First-principles data

| Compound | Symmetry | Method | Mean plasma frequency [eV] | observed |
|---|---|---|---|---|
| LaIr2Ge2 | P4/nmm, no. 129 | r2SCAN, from the Fermi surface | 3.85 | - |
| tricopper silicide | P6_3/mmc, no. 194 | r2SCAN, from the Fermi surface | 7.09 | - |
| LuRh7 | Fm-3m | r2SCAN, from the Fermi surface | 6.74 | - |
| MnFe3Al4 | P4/mmm, no. 123 | r2SCAN, from the Fermi surface | 2.97 | - |
| cubic SrVO3 | Pm-3m, no. 221 | r2SCAN, from the Fermi surface | 3.27 | SrVO3 (Pm-3m): plasma energy 2.42 eV (film, Drude fit to infrared ellipsometry) |
| YIrSi | P2_13, no. 198 | r2SCAN, from the Fermi surface | 2.81 | - |
| TcCuAl2 | P4/mmm | r2SCAN, from the Fermi surface | 5.04 | - |
| AgAl5 | P-3m1 | r2SCAN, from the Fermi surface | 8.63 | - |